Computed values

Q: What does HSE06 hybrid DFT give for Mn₃AgN (manganese silver nitride) in P-4m2, no. 115?
A: The N(E) within ~0.4 eV of EF is 0.328 states/eV per atom and the max. atomic spin moment ms is 3.953 Bohr magnetons.
Experimentally, Mn3AgN (Pm-3m) has an ordered moment of 3.1 μB (powder, for Mn, 4.2 K, neutron diffraction).

Q: What does r2SCAN meta-GGA give for the Zr-Rh-Fe-Co compound Zr₃Rh₆Fe₂Co in C2/m, no. 12 (remark: not the ground state)?
A: The N(E) within ~0.4 eV of EF is 0.554 states/eV per atom, the degree of spin polarisation around EF is -68.72 % and the max. atomic spin moment ms is 3.376 Bohr magnetons.

Q: What does HSE06 hybrid DFT give for the Ni-Pt compound NiPt₃ in R-3m, no. 166?
A: The N(E) within ~0.4 eV of EF is 0.546 states/eV per atom, the degree of spin polarisation around EF is 5.05 % and the max. atomic spin moment ms is 1.496 Bohr magnetons.

Task: estimate the SG4 result for Al₂Ga₂N₂PAs in Fmm2, no. 42.
Answer: N(E) within ~0.4 eV of EF 0.157 states/eV per atom and mixing energy relative to Ga₄N₂PAs and Al₄N₂PAs in the I-42m structure -2.932 meV atom⁻¹

Task: estimate the HSE06 hybrid DFT result for the Ti-Pd compound TiPd₃ in I4/mmm, no. 139.
Answer: N(E) within ~0.4 eV of EF 0.353 states/eV per atom

Task: estimate the r2SCAN meta-GGA result for the Nb-V-Mo compound NbV₂Mo in C2, no. 5.
Answer: N(E) within ~0.4 eV of EF 1.155 states/eV per atom, highest Γ-point phonon frequency of the simulation cell 269.7 cm⁻¹ and mixing energy relative to V₃Mo and Nb₃Mo in the Immm structure 47.31 meV atom⁻¹

Task: estimate the SOGGA result for Nb₄Rh₄Sn₃Sb (niobium rhodium tin antimonide) in P-43m, no. 215 (on the lattice of Nb4Rh4Bi3Sb).
Answer: N(E) within ~0.4 eV of EF 0.898 states/eV per atom

Task: estimate the LAK result for SnGeTe₃ in P-31m, no. 162.
Answer: N(E) within ~0.4 eV of EF 0.303 states/eV per atom